First-principles data

Task: estimate the evGW0@r2SCAN result for ZnInGaO4 (Imma).
Answer: calculated Eg (direct) 3.588 eV
In experiments on ZnInGaO4 (R-3m), the band gap is 3.5 eV (single crystal).

Q: What does r2SCAN+D3(BJ) give for W2N3 (P63/mmc) (at 3 GPa)?
A: The volume is 10.8 Å³ per atom.

Task: estimate the DFT (r2SCAN) result for La2RhIn4Ge2 (I4/mmm) (in the unit cell of La2RhAl4Ge2).
Answer: density of states N(E) averaged over approximately EF ± 0.2 eV 0.366 states/eV per atom

Task: estimate the PET-OMat-S+D3(BJ) (machine-learned potential) result for Cd4Be3S6Se (R3m).
Answer: bulk elastic modulus 65 GPa

Task: estimate the optB88-vdW result for NiCuAl2 (P4/mmm) (-1% biaxial strain parallel to (001)).
Answer: density of states N(E) averaged over approximately EF ± 0.2 eV 0.230 states/eV per atom, Fermi-surface average of vF 9.097 10⁵ m/s, E(ε) − E(0) 1.073 meV/atom and mean in-plane stress σ∥ (positive = tensile) -1.372 GPa

Task: estimate the DFT (r2SCAN) result for CaGa2Se2Te2 (Cccm).
Answer: volume 28.9 Å³ per atom

Task: estimate the hybrid DFT (HSE06) result for CoPt5Zn4 (P4/mmm) (+0.5% biaxial strain parallel to (001)).
Answer: calculated band gap 0.00 eV

Q: What does HSE06+D3(BJ) give for C10H8Br2Cl2P2Pt (P-1)?
A: The calculated band gap is 2.86 eV.

Task: estimate the HSE12s+SOC result for TiIr (P4/mmm).
Answer: density of states N(E) averaged over approximately EF ± 0.2 eV 0.595 states/eV per atom and Fermi-surface average of vF 5.489 10⁵ m/s

Q: What does CHGNet 0.3.0+D3(BJ) (machine-learned potential) give for C4H11NO2S (Pmn21) (+1.12% shear strain between [100] and [001])?
A: The E(ε) − E(0) is 0.035 meV/atom and the shear stress τ is 0.129 GPa.

Q: What does DFT (r2SCAN) give for MnCu3 (Pm-3m) (remark: not the ground state)?
A: The volume is 12.5 Å³ per atom.

Q: What does AM05 give for WPt5 (P-62m)?
A: The density of states N(E) averaged over approximately EF ± 0.2 eV is 1.101 states/eV per atom.

Q: What does GLLB-SC give for C14H12N2O4 (P-1) (remark: doubtful)?
A: The me* is 4.32 m_0.

Q: What does rev-vdW-DF2 give for cyclododecasulfur (elemental sulfur) (+1.6% biaxial strain parallel to (010))?
A: The volume is 26.0 Å³ per atom.
Measurements on unstrained S (Pnnm) find a volume of 26.05 Å³/atom (diffraction).

Task: estimate the mTASK result for HgMg3S3Te (R3m).
Answer: calculated Eg (direct) 1.812 eV

Task: estimate the EAM (force field) result for δ-Al3Ni2 ([1-100]–[11-20] shear strain: +1.5%).
Answer: E(ε) − E(0) 0.433 meV/atom and shear stress τ 0.687 GPa